First-principles data

Compound  Space group  Theory  ΔH$_f$ [eV atom⁻¹]  observed
Zn$_4$CdSe$_5$  #119  HSEsol  -0.8  -
CrLaPO$_6$  #9  r2SCAN+U  -2.7  -
InAg$_2$  #15  r2SCAN meta-GGA  0.0  -
V$_2$P  #62  r2SCAN meta-GGA  -0.9  -
NbBa$_3$As$_3$O  #62  r2SCAN meta-GGA  -1.7  -
In$_4$SeS$_5$  #59  r2SCAN+rVV10  -0.7  -
CaCr2O4  Pnma  r2SCAN meta-GGA  -2.7  formation enthalpy = -1830 kJ/mol (298 K, thermochemical tables)
K$_2$S$_3$  #36  r2SCAN meta-GGA  -1.0  formation enthalpy = -467 kJ/mol (at 298 K, from a table of recommended values)
ZnBeSi2N4  Pc  r2SCAN meta-GGA  -1.2  -
In$_2$TiMg  #123  r2SCAN meta-GGA  -0.2  -
WLa$_2$N$_3$  #15  r2SCAN meta-GGA  -1.3  -
Ga$_3$Pd$_2$Pr  #191  r2SCAN meta-GGA  -0.8  -
Ru$_3$Sc$_5$  #193  DFT (PBEsol)  -0.4  -
AlNi$_2$Ge$_3$  #20  r2SCAN meta-GGA  -0.3  -
Hf$_2$ScN$_3$  #71  r2SCAN meta-GGA  -2.0  -
Sc$_5$CS$_4$  #87  r2SCAN meta-GGA  -1.9  -
(C4H4N2)(C2I2)  P-1  r2SCAN+rVV10  0.3  -
La$_4$SrON$_4$  #79  HSE06 hybrid DFT  -1.6  -
Bi$_2$Ca  #63  DFT (PBEsol)  -0.6  -
InMg$_2$AsN$_4$  #31  r2SCAN meta-GGA  -0.5  -
AgCaGe$_2$  #62  r2SCAN meta-GGA  -0.4  -
TaGa2  Cmcm  optB86b-vdW  -0.2  -
MoCs$_3$F$_6$  #225  r2SCAN+U  -3.0  -
Zr4FeCo  I422  r2SCAN meta-GGA  -0.1  -